ordered PbSe0.375Te0.625 (Pmm2, orthorhombic), neutral tellurium vacancy (site 3 of 3), 32-atom cell | HSE06 | mean outward shift of the defect site's first shell of neighbours: -0.096 Å | largest shift of a host atom: 0.891 Å
WCo5 (P-62m) | PBEsol | lattice constant a: 4.354 Å | lattice constant c: 3.987 Å | density: 12.14 g/cm³ | mean distance to the nearest neighbour: 2.456 Å | shortest distance between two atoms: 2.444 Å
MgZn3S3Te (P3m1), neutral Te-on-S antisite (site 3 of 6), 48-atom cell, from the pure elements | PBEsol | formation energy: 0.85 eV
(100)-oriented As1 Cu1 Pd6 surface (I4/mmm, tetragonal), 10.1 Å film | PBEsol | work function: 5.07 eV
H6 Li4 Os1 (R-3c, rhombohedral), neutral antisite osmium on the lithium sublattice (6-fold site), 44-atom cell, from the pure elements | r2SCAN | formation energy: 4.67 eV
(100)-oriented Al1 Co1 Ge1 surface (P4/nmm, tetragonal), 9.7 Å film | optB86b-vdW (remark: doubtful: it includes the strain energy of another functional's geometry) | surface energy: 1.57 J/m²
cubic perovskite LiEuH3, substitutional copper on the lithium site, 1 in 7 | PBEsol | density of states within about 0.4 eV of the Fermi level: 1.047 states/eV per atom | spin polarisation near the Fermi level: 99.66 % | net spin moment of the cell: 49 μB | largest spin moment on one atom: 6.742 μB
zinc blende titanium monocarbide (F-43m, cubic), neutral copper interstitial defect, 54-atom cell | r2SCAN (remark: doubtful: two programs disagree under PBEsol) | net spin moment of the cell: 0.996 μB
As2 Ge2 Te5 (P-3m1, trigonal), substitutional bismuth on the arsenic site, 1 in 8 | vdW-DF-C09 (remark: doubtful: it includes the strain energy of another functional's geometry) | substitution energy: -0.36 eV
Al4 C6 Hf2 Zr1 (R3m, rhombohedral), neutral carbon vacancy (site 3 of 6), 52-atom cell, from the pure elements | mBEEF (remark: doubtful: it includes the strain energy of another functional's geometry) | formation energy: 1.09 eV
Co1 V10 (C2/m, monoclinic) | PBEsol | bulk modulus: 206 GPa
strontium orthovanadate (R-3m, rhombohedral) | LDA | theoretical band gap: 3.65 eV; vs measured: band gap = 3.45 eV (powder, 295 K, UV-visible diffuse reflectance)
titanium sesquioxide, (11-20) slab, about 8 Å thick, with Se for the outermost O | v2-sregTM | density of states within about 0.2 eV of the Fermi level: 0.523 states/eV per atom
Pd5CuIn2 (Pbam), neutral Pd vacancy (site 3 of 3), 32-atom cell, from the pure elements | PET-OMat-S (machine-learned potential) | formation energy: 1.32 eV
Au4 In1 Sr1 (F-43m, cubic) | PBEsol | density of states within about 0.4 eV of the Fermi level: 0.479 states/eV per atom | shear modulus (Hill average): 20.50 GPa | Young's modulus (Hill average): 57.54 GPa | elastic constant C11: 117.0 GPa | elastic constant C12: 90.52 GPa | elastic constant C44: 27.49 GPa
6R-tantalum(IV) selenide, substitutional magnesium on the tantalum site (site 1 of 2), 1 in 8 | r2SCAN+D3(BJ) | substitution energy: 0.15 eV
Mn1 Sn4 Te5 (I4, tetragonal) | EV93 (remark: not the ground state) | magnetic moment: 0.50 μB per atom
NbCr2Se6, sheet | WC | density of states within about 0.4 eV of the Fermi level: 0.530 states/eV per atom | spin polarisation near the Fermi level: 36.17 % | largest spin moment on one atom: 2.232 μB
RhPtGe (F-43m), (110) surface, 8.1 Å film | LDA | work function: 5.20 eV
Al3 Co1 (P6_3/mmc, hexagonal), neutral antisite aluminum on the cobalt sublattice, 32-atom cell, Al-rich | optB88-vdW (remark: doubtful: it includes the strain energy of another functional's geometry) | formation energy: 2.74 eV
triberyllium dinitride, (10-10) slab, about 7 Å thick, with Mn for the outermost Be | HISS | magnetic moment: 0.67 μB per atom
Pb7 S1 Te6 (C2/m, monoclinic) | r2SCAN | lattice constant a: 7.903 Å | lattice constant b: 4.564 Å | lattice constant c: 26.19 Å
Co1 Eu1 Ge3 (I4mm, tetragonal), substitutional aluminum on the germanium site (6-fold site), 1 in 15 | PBEsol | lattice constant a: 4.226 Å | lattice constant c: 9.847 Å | mean distance from the doped site to its 2 nearest neighbours: 2.357 Å | change in volume per atom: -0.007 %
Na2TlNbO4 (I-42m), (100) surface, 11.8 Å film | PBEsol | surface energy: 0.48 J/m²
(110)-oriented cubic barium difluoride surface (Fm-3m, cubic), 4.3 Å film | PET-MAD-S 1.6 (machine-learned potential) | surface energy: 0.48 J/m²; vs measured: BaF2 (Fm-3m): surface energy = 0.28 J/m² (experimental)
Ag2 Mg6 Pt1 (P-3m1, trigonal) | HSE12s | density of states within about 0.2 eV of the Fermi level: 0.249 states/eV per atom
ordered HfTaSeTe2.5S0.5 (Cm, monoclinic) | rVV10 (remark: doubtful: the cells may differ in a second way, such as a distortion that only some of them made, so their differences needn't come from the stated change) | density of states within about 0.4 eV of the Fermi level: 0.435 states/eV per atom | energy of mixing from HfTaSeTe3 and HfTaSeS3 in the Pm structure: 3.278 meV/atom
(100)-oriented Ba1 Pd1 Si3 surface (I4mm, tetragonal), 8.7 Å film | PBEsol (remark: doubtful) | density of states within about 0.2 eV of the Fermi level: 0.390 states/eV per atom
YPt2Cu (I4/mmm), (100) surface, 10.2 Å film | r2SCAN | mean distance to the nearest neighbour: 2.784 Å | distance between the film's outermost nuclei: 8.617 Å | shortest distance between two atoms: 2.686 Å
CaPbAg2Bi2 (Cm) | MACE-MPA-0 (machine-learned potential) (remark: doubtful: the cell and its end members may not have kept one structure) | energy of mixing from CaAgBi and PbAgBi in the P63mc structure: 16.39 meV/atom
B2 Ta3 (P4/mbm, tetragonal), substitutional sodium on the tantalum site (12-fold site), 1 in 18 | BEEF-vdW (remark: doubtful: it includes the strain energy of another functional's geometry) | substitution energy: 4.14 eV
Co5 Ni1 Pd2 (R3m, rhombohedral) | PET-OMat-S (machine-learned potential) | shear modulus (Hill average): 87.60 GPa | Young's modulus (Hill average): 227.0 GPa | elastic constant C11: 332.7 GPa | elastic constant C12: 133.0 GPa | elastic constant C13: 98.68 GPa | elastic constant C33: 342.7 GPa